- ZrMoN [P4/nmm]: GGA-PBEsol elastic constant C33 484.5 GPa, elastic constant C44 114.5 GPa, Poisson's ratio (Hill average) 0.268, longitudinal speed of sound in a polycrystal 7.347 km/s, transverse speed of sound in a polycrystal 4.139 km/s, elastic Debye temperature 580.5 K
- Ba2NH [R3m], neutral H interstitial, simulation box of 28 atoms: mBEEF net spin moment of the cell 1 μB, largest spin moment on one atom 0.025 μB
- Na3AuCo4O8 [Imm2]: GGA-PBEsol (remark: doubtful: the cell and its end members may not have kept one structure) energy of mixing from AuCoO2 and NaCoO2 in the P63/mmc structure 46.50 meV/atom
- IrPt2Al4 [C2/m]: HSEsol calculated band gap 0.00 eV
- Heusler MnCo2Si [Fm-3m], In substituting for Mn, 1 in 8: r²SCAN lattice constant a 5.623 Å, mean distance from the doped site to its 8 nearest neighbours 2.498 Å, change in volume per atom 2.090 %
- HgZn5Te6 [P-4m2], Br replacing Te (site 2 of 3), 1-in-12 replacement: r²SCAN lattice constant a 4.375 Å, lattice constant c 18.82 Å, mean distance from the doped site to its 4 nearest neighbours 2.767 Å, change in volume per atom 1.304 %
- SrMgH4 [Cmc21]: HSE lattice constant a 3.948 Å, lattice constant b 13.53 Å, lattice constant c 5.579 Å, density 2.584 g/cm³, mean distance to the nearest neighbour 2.002 Å, shortest distance between two atoms 1.886 Å; vs experimental value: a = 3.966, b = 13.685, c = 5.575 Å (295 K, neutron powder diffraction, on the paper's own axes)
- ThCrS3(0 0 1) slab [Pnma], film 5.8 angstroms in thickness: GGA-PBEsol (remark: not the ground state) work function 4.57 eV
- double perovskite Sr2YSbO6, Cl replacing O (site 3 of 3), 1-in-24 replacement: MS-B86bl net spin moment of the cell 0.999 μB, largest spin moment on one atom 0.279 μB
- Sr2CaMgCu4P4 [C2/m]: DFT-LDA calculated band gap 0.00 eV
- RbLi2Br3 [Immm]: HSE lattice constant a 4.429 Å, lattice constant b 5.636 Å, lattice constant c 13.43 Å, density 3.359 g/cm³, mean distance to the nearest neighbour 2.741 Å, mean distance from Br to its 2 nearest neighbours 2.583 Å
- MgZn4S4Te [R3m], Sb replacing S (site 3 of 4), 1-in-16 replacement: GGA-PBEsol (remark: doubtful) net spin moment of the cell 0.102 μB, largest spin moment on one atom 0.021 μB
- Ca2HfO4(1 0 0) slab [Pbam], film 11.4 angstroms in thickness: DFT-LDA electron affinity 3.43 eV
- MgNiSi3 [I4mm], neutral Si-on-Mg antisite defect, 25-atom supercell, referenced to the pure elements: HSE (remark: doubtful: it includes the strain energy of another functional's geometry) formation energy 1.49 eV
- YScRhNi [F-43m]: mBEEF density of states within about 0.4 eV of the Fermi level 0.598 states/eV per atom
- SrScIn, (100) surface slab, thickness ≈ 7 Å, indices referred to the ordered cell, Mg substituted for the outermost In: GGA-PBEsol calculated band gap 0.00 eV
- Hf2AgZn2 [P4/mbm]: r²SCAN volume 17.7 Å³/atom
- α-Ga4GeO8 [C2/m]: HSE calculated widest gap near the Fermi level 4.249 eV, calculated gap between filled and empty levels 4.249 eV
- In3Ga3SSe5 [Cm], 2D sheet, 1L nanosheet: rVV10 formation energy -0.46 eV/atom
- TaFe(1 1 0) slab [Pm-3m], film 4.3 angstroms in thickness: r²SCAN (remark: doubtful: it includes the strain energy of another functional's geometry) surface energy 2.64 J/m2
- GaAl5N3As3 [P1]: HSE density of states within about 0.4 eV of the Fermi level 0.116 states/eV per atom
- Sr3Al11 [Immm]: HSE density of states within about 0.4 eV of the Fermi level 0.338 states/eV per atom
- WMo3S2Te6 [Pm], Bi replacing Mo (site 3 of 3), 1-in-6 replacement: MACE-MPA-0 (machine-learned potential) (remark: doubtful: it includes the strain energy of another functional's geometry) substitution energy 1.74 eV
- Cs2Al2P2O9 [P-1], neutral vacant Al site, simulation box of 45 atoms: r²SCAN mean outward shift of the defect site's first shell of neighbours 0.378 Å, largest shift of a host atom 0.635 Å
- Sc4NbCo5 [P4/mmm]: HISS calculated band gap 0.00 eV
- Ge8Si5C3 [Cm]: r²SCAN density of states within about 0.4 eV of the Fermi level 0.095 states/eV per atom
- Fe3CoNi6(0 1 0) slab [P21/m], film 4.0 angstroms in thickness: HSE net magnetic moment 1.67 μB/atom
- MnGeS4 [C2/m], 2D sheet, 2 ML: DFT-LDA density of states within about 0.2 eV of the Fermi level 0.332 states/eV per atom, spin polarisation near the Fermi level 15.15 %, largest spin moment on one atom 2.607 μB
- Si4CGe3 [P-4m2], As replacing Ge (site 1 of 2), 1-in-12 replacement: BEEF-vdW (remark: doubtful: it includes the strain energy of another functional's geometry) substitution energy 0.10 eV
- Li3CuCl4(11-20) slab [R3m], film 9.5 angstroms in thickness: r²SCAN+D3(BJ) surface energy 0.34 J/m2
- NaCaCrH6 [F-43m], neutral vacant Ca site, 36-atom supercell, referenced to the pure elements: rMS-RPBEl (remark: doubtful: it includes the strain energy of another functional's geometry) formation energy 6.26 eV
- Cd3Zn3S5Se [P1], neutral Zn-on-Cd antisite defect (next to 4 S), simulation box of 24 atoms: PBE0 calculated widest gap near the Fermi level 2.843 eV, calculated gap between filled and empty levels 2.843 eV